DFT results

HSE06 predicts that vacancy-ordered double perovskite cesium hexabromoplatinate(IV) has a calculated min. direct gap of 2.404 eV. When Cs2PtBr6 (Fm-3m) is measured, the optical gap is 1.88 eV (powder). r²SCAN gives Na2InGaSe4 [I-4, tetragonal] (at 0.5 GPa) a lowest optical-branch frequency at the BZ center (negative for an imaginary mode) of 54.04 cm⁻¹. r2SCAN0 gives cuprite (red copper oxide) a calculated energy gap of 3.0 eV. Measurements on Cu2O (Pn-3m) find a band gap of 2.17 eV (cuprite, single crystal, 1.2 K, optical absorption). PET-MAD-S 1.6 (machine-learned potential) predicts that Sn2Cd3S2Te3 [R-3m, rhombohedral] (remark: doubtful: the cell's symmetry or starting geometry may have kept it from a lower structure; without LO-TO splitting) has an ω_max(Γ) of 193 cm⁻¹. PBEsol predicts that Mg2Ir2P [P4/mbm, tetragonal] has a N(E) within ~0.2 eV of E_F of 0.546 states/eV per atom. r2SCAN+D3(BJ) gives Sr2SI2 [R-3m] (remark: without LO-TO splitting) an ω_max(Γ) of 222 cm⁻¹. SevenNet-0 (machine-learned potential) predicts that MgLu2GeO6 [R3, rhombohedral] (+2.4% (0001) biaxial strain, out-of-plane dimension fixed) has a total energy per atom referenced to zero strain of 16.07 meV atom⁻¹ and a ⟨σ_∥⟩ (tension positive) of 8.883 GPa. SevenNet-0 (machine-learned potential) predicts that Ir3Au [R-3m, rhombohedral] (+2% (0001) biaxial strain, out-of-plane dimension fixed) (remark: without LO-TO splitting) has an ω_max(Γ) of 144 cm⁻¹. MACE-MPA-0 (machine-learned potential) predicts that MgCdO2 [Pmmn, orthorhombic] (remark: without LO-TO splitting) has an ω_max(Γ) of 483 cm⁻¹. r²SCAN gives BaAs [P-6m2, hexagonal] an average electron effective mass of 0.20 mₑ. r²SCAN predicts that RbMoTeO6 [P312, trigonal] (-1% [0001] uniaxial strain) has a length of lattice vector a of 5.334 Å, a lattice parameter c of 6.120 Å, a density of 4.461 g cm⁻³, a mean nearest-neighbour distance of 2.060 Å, a shortest O–neighbor distance in the first coordination shell of 1.948 Å and a largest O–ligand distance in the first coordination shell of 1.977 Å. rVV10 predicts that HfVI6 [C2/m, monoclinic] (-0.75% (0001) biaxial strain) has a net spin moment of 0.0 μB per atom. PBEsol gives Sc3InAl2N6 [Pmmm, orthorhombic] (remark: doubtful) a static ε_r of 126. HSE03 gives Mo4GeC2Sb [P-6m2, hexagonal] a N(E) within ~0.2 eV of E_F of 0.439 states/eV per atom. PET-OMat-S (machine-learned potential) gives Co3Ag2Cu [C2/m, monoclinic] a heat of formation of 0.3 eV per atom. r²SCAN predicts that CsKNa2C4 [Pmm2] has a maximum zone-centre vibrational frequency of the computational cell of 1890 cm⁻¹ and a KNaC2–CsNaC2 mixing energy (Pmmn endmembers as reference) of 18.16 meV atom⁻¹. r²SCAN predicts that Ba3Mg2Cu2As4 [P-3m1, trigonal] has a density of 5.167 g cm⁻³, a mean nearest-neighbour distance of 2.812 Å, a length of lattice vector a of 4.405 Å, a lattice parameter c of 16.97 Å and a Ba-site bond distance averaged over the first neighbor shell of 3.402 Å. TPSS predicts that yttrium orthoniobate [I4_1/amd, tetragonal] has a calculated energy gap of 4.3 eV. When YNbO4 (monoclinic fergusonite, C2/c) is measured, the band gap is 4.56 eV (powder, 300 K, diffuse reflectance). r²SCAN predicts that Ti2Al5Ag [Amm2, orthorhombic] has a mean atomic volume of 16 A^3/atom. HSE06 predicts that Ga8P4As3Sb [P3m1, trigonal] has an average electron effective mass of 0.18 mₑ. AM05 gives Mg2LaBiO6 [R-3, rhombohedral] a lowest optical-branch frequency at the BZ center (negative for an imaginary mode) of 92.19 cm⁻¹. PET-OMat-S (machine-learned potential) gives RuGa2 [Fddd, orthorhombic] a mean atomic volume of 14 A^3/atom. r²SCAN gives Rh3Cu6InSn2 [C2/m, monoclinic] a mean bond length at the In site for 12-fold coordination of 2.722 Å and a mean bond length at the Sn site for 12-fold coordination of 2.718 Å. HSE06 gives Fe2NiGa [F-43m, cubic] a heat of formation of -0.2 eV per atom. HSE06 predicts that MgHg3Te4 [P-43m, cubic] (remark: doubtful: differences from other cells or methods may come from unequal k-meshes, smearings or other settings) has a calculated energy gap of 0.7 eV. HSE06 predicts that TiNbVW [F-43m, cubic] has a compression modulus of 199 GPa. PBEsol predicts that zinc-blende InSb [F-43m] has a mean phonon thermal conductivity κ_ph at a temperature of 300 K of 13.46 W m⁻¹ K⁻¹ and an isotropic average of the lattice thermal conductivity tensor at 300 K in the absence of isotopic disorder of 13.54 W m⁻¹ K⁻¹. In experiments on it, the thermal conductivity is 16.5 W/(m K) (300 K). BEEF-vdW gives PdPt5 [C2/m, monoclinic] a mean atomic volume of 16 A^3/atom. HSE06+D3(BJ) gives Bi4SeS3Te2 [Pm, monoclinic] a maximum zone-centre vibrational frequency of the computational cell of 248.4 cm⁻¹ and a Bi2Se2Te–Bi2S2Te mixing energy (R-3m endmembers as reference) of 0.771 meV atom⁻¹. MACE-MPA-0 (machine-learned potential) predicts that NaCl-type baria has a mean atomic volume of 22 A^3/atom. PBEsol gives AgP3O6 [P2/m, monoclinic] a density of 3.459 g cm⁻³, a mean nearest-neighbour distance of 1.739 Å, a length of lattice vector a of 4.682 Å, a cell length b of 4.843 Å, a lattice parameter c of 6.430 Å and a conventional unit-cell parameter β of 102.2 degrees. HSE06 predicts that Mg2Cd2Zn2SeS5 [P1, triclinic] has a heat of formation of -1.1 eV per atom.